1. CdZn3Se2Te2 in Cm, #8, (010)-oriented surface, 6.3 Å thin film: r2SCAN meta-GGA ionization potential 5.86 eV
2. Y8Ru in P-62m: DFT (PBEsol) density of states within about 0.4 eV of the Fermi level 1.236 states/eV per atom
3. Sr2OTe in Cmcm, #63, antimony substituting for tellurium (Sb_Te), 1 of 8 replaced: HISS (remark: doubtful) calculated widest gap near the Fermi level 1.173 eV
4. CaZnPtGe2 in I-4m2, #119, (100)-oriented surface, 6.2 Å thin film: r2SCAN+SOC (remark: doubtful) density of states within about 0.2 eV of the Fermi level 0.391 states/eV per atom
5. ScAgSe2 in P212121, #19: optPBE-vdW (remark: doubtful: it includes the strain energy of another functional's geometry) formation energy -1.11 eV per atom
6. BaSrMnO4 in I4mm, #107, lead substituting for strontium (Pb_Sr), 1 of 4 replaced: r2SCAN meta-GGA net spin moment of the cell 0.000 μB, largest spin moment on one atom 2.576 μB
7. Sn2Ge2Si3C in Pm, #6: DFT-LDA density of states within about 0.4 eV of the Fermi level 0.134 states/eV per atom
8. Mg9LaY2 in C2/m, #12, neutral vacancy on the magnesium sublattice (V_Mg) (site 2 of 3), 36-atom cell, μi = μi(pure element): HSE06 hybrid DFT (remark: doubtful: it includes the strain energy of another functional's geometry) formation energy 0.92 eV
9. Ba2BiNbO6 in C2/m, #12: DFT (PBEsol) mean electron effective mass 0.48 electron masses
10. SrAgBi in R-3m, #166, (11-20)-oriented surface, 7.5 Å thin film: DFT (PBEsol) surface energy 0.64 J/m²
11. InGa3AlP5 in Cm, (010) surface, 3.9 Å film: r2SCAN+D4 electron affinity 3.65 eV
12. IrRh2Co4 in C2/m, #12, (100)-oriented surface, 4.2 Å thin film: DFT (PBEsol) mean distance to the nearest neighbour 2.416 Å, distance between the film's outermost nuclei 3.259 Å, shortest distance between two atoms 2.366 Å
13. delafossite CuGaO2 in R-3m, #166, sodium substituting for gallium (Na_Ga), 7.69% Na doping: CAM-B3LYP calculated widest gap near the Fermi level 2.253 eV, net spin moment of the cell 2 μB, largest spin moment on one atom 0.321 μB [expt.: undoped CuGaO2 (R-3m): band gap 2.55 eV (powder, optical absorption)]
14. MgCdZn6O8 in P3m1, #156, neutral magnesium-on-zinc antisite (Mg_Zn) (site 1 of 2), 32-atom cell, μi = μi(pure element): HSE06 hybrid DFT (remark: doubtful: it includes the strain energy of another functional's geometry) formation energy -2.35 eV
15. Zr5TaZn4 in P4/mmm, #123, neutral vacancy on the zinc sublattice (V_Zn) (next to 1 Ta, 5 Zn and 8 Zr), 40-atom cell, μi = μi(pure element): r2SCAN+D3(BJ)-ATM (remark: doubtful: it includes the strain energy of another functional's geometry) formation energy 1.88 eV
16. VMnIr2 in P4/mmm, Rh substituting for Ir, 1 in 16: r2SCAN+rVV10 (remark: doubtful) density of states within about 0.4 eV of the Fermi level 0.824 states/eV per atom, spin polarisation near the Fermi level -35.62 %, net spin moment of the cell 15.23 μB, largest spin moment on one atom 3.256 μB
17. 4Hc-TaSe2: optPBE-vdW density of states within about 0.4 eV of the Fermi level 0.676 states/eV per atom
18. Ba2SrZn2Ga2 in R-3m, #166, (11-20)-oriented surface, 11.2 Å thin film: r2SCAN meta-GGA surface energy 0.64 J/m²
19. Zn3Al3As2PS3 in Cm, #8: DFT-LDA hole mass (harmonic mean over directions) 0.301 m_e
20. CaIrO3-type MgSiO3, carbon substituting for oxygen (C_O) (site 2 of 2), 1 of 36 replaced: r2SCAN+D3(BJ)-ATM substitution energy 8.54 eV
21. Hf2TiSnTe5S3 in Pm, #6: r2SCAN+D3(BJ) mean distance from S to its 3 nearest neighbours 2.522 Å, mean distance from Te to its 3 nearest neighbours 2.877 Å
22. La2Ir in P-3m1: PET-OMAD-S (machine-learned potential) (remark: doubtful: it relaxed to a cell whose proportions differ from the given one's by over 8%) volume 31.5 Å³ per atom
23. CuSiO3 in Pmma, #51, tin substituting for silicon (Sn_Si), 1 of 6 replaced: DD-r2SCANH (remark: not the ground state) calculated widest gap near the Fermi level 5.009 eV, calculated gap between filled and empty levels 5.009 eV, net spin moment of the cell 6 μB, largest spin moment on one atom 0.812 μB [expt.: undoped CuSiO3 (dehydrated dioptase, R-3): band gap 3.52 eV (powder, 300 K, UV-VIS reflectance)]
24. BaSi2 in P6/mmm, #191, magnesium substituting for silicon (Mg_Si), 1 of 24 replaced: r2SCAN+SOC (remark: doubtful: the cells may differ in a second way, such as a distortion that only some of them made, so their differences needn't come from the stated change) substitution energy -0.30 eV